Simulation summary

[DFT (r2SCAN)] SrAg₄Zn (space group No. 187), biaxially strained by +1% in the (0001) plane: strain normal to the (0001) plane = -0.734 %
[DFT-LDA] plutonium monoantimonide (space group No. 123): volume = 24.0 Å³ per atom; vs experiment: PuSb (Fm-3m): volume = 30.15 Å³/atom (diffraction)
[DFT-LDA] HfFe₂Ge (space group No. 225): volume = 12.6 Å³ per atom
[hybrid DFT (HSE06)] Ba3IrO6 (space group C2/m), -2.4% biaxial strain in the (010) plane: calculated band gap = 1.63 eV